Formula	Symmetry	System	Functional	Result	experiment
C4H5F3O3	P-1	at 4.5 GPa	HSE06+D3	volume 8.1 Å³ per atom	C4H5F3O3 (P-1) at ambient pressure: volume 9.98 Å³/atom (100 K, diffraction)
SrVF6	R-3m	on the lattice of BaVF6	HSE06	net magnetization 0.12 μ_B/atom	-
La2NiO4	I4/mmm	+1% biaxial strain in the (001) plane	r2SCAN	out-of-plane strain normal to (001) -0.748 %	-
triclinic C₆H₁₀N₂₂O₄	No. 2	-	PET-OMAD-S+D3(BJ) (machine-learned potential)	volume 9.9 Å³ per atom	volume 10.11 Å³/atom (173 K, diffraction)